Computed values

compound & symmetry & case & method & remark & result & measured \\
\hline
Sn6STe5 & P-3m1 & at 4 GPa & SG4 & - & volume per atom 27.3 Å3/atom & - \\
HfInN2 & P4/mmm & - & r2SCAN+SOC & - & computed bandgap energy 0.00 eV & - \\
ordered Sn0.5Ge0.25Si0.25 & Cm & - & WC & - & density of electronic states g(E) within roughly 0.2 eV on either side of the Fermi level 0.400 states/eV per atom & - \\
FeSi2 & P4/mmm & -2% uniaxial strain along [001] & HSEsol & - & volume per atom 11.7 Å3/atom & unstrained FeSi2 (P4/mmm): volume = 12.88 Å³/atom (diffraction) \\
Ir4Ni & Immm & - & HSE06 & - & density of electronic states g(E) within roughly 0.2 eV on either side of the Fermi level 0.762 states/eV per atom; polycrystalline shear modulus in the Voigt-Reuss-Hill approximation 197.8 GPa; modulus of elasticity (Hill average) 502.0 GPa; νH 0.269; longitudinal wave speed cL in a polycrystal 5.514 km s⁻¹; shear sound speed (polycrystalline) 3.101 km s⁻¹ & - \\
Pt3Ni2Cu & P4/mmm & - & MS0 & doubtful & volume per atom 12.9 Å3/atom & - \\
TaV2S5Se & P3m1 & - & r2SCAN+D3(BJ) & - & electron spin polarization in an energy window around EF -30.27 %; largest single-site spin moment (m_max) 1.031 μB & - \\
MgCd2Hg2O5 & P1 & - & r2SCAN+rVV10 & - & computed bandgap energy 0.00 eV & - \\
ScTiAuGa & P4mm & - & LAK & - & computed bandgap energy 0.00 eV & - \\
sodium hexabromoplatinate (Na2PtBr6) & R-3 & - & r2SCAN+D3(BJ) & - & conduction-band effective mass 1.64 mₑ & - \\
D019 Ni3In & - & +4.5% biaxial strain in the (11-20) plane, other dimensions held & PBEsol+DMFT & - & largest persistent d-electron local moment in the paramagnet 0.237 μB; largest equal-time local magnetic moment of any d shell 1.016 μB; quasiparticle mass enhancement factor m*/mb 2.077 & - \\
Y4NS3 & Cmmm & - & PBEsol & without LO-TO splitting & ω_max(Γ) 357 1/cm & - \\
NaLaTe2 & R-3m & - & PBEsol & - & min. optical phonon freq. at Γ (imag. as negative) 89.50 1/cm; mean electronic dielectric constant ε∞ 7.420; directionally averaged lattice thermal conductivity κL at 300 K 1.836 W/(m·K); lattice thermal conductivity κ⊥ (normal to c) at 300 K 2.256 W/(m·K); κL along the c axis at 300 K 0.996 W/(m·K); average κL at 300 K (isotopically pure) 1.854 W/(m·K) & - \\
Pb3SnS4 & P4/mmm & - & r2SCAN & doubtful: the gap is so narrow that the bands may be crossed or inverted & computed bandgap energy 0.09 eV & - \\
VTa4HfC6 & P-3m1 & - & PET-OMAD-S (machine-learned potential) & - & ΔHf -0.72 eV per atom & - \\
SrCd2PbTeSe3 & Pm & - & PET-OMAD-S (machine-learned potential) & - & ΔHf -0.81 eV per atom & - \\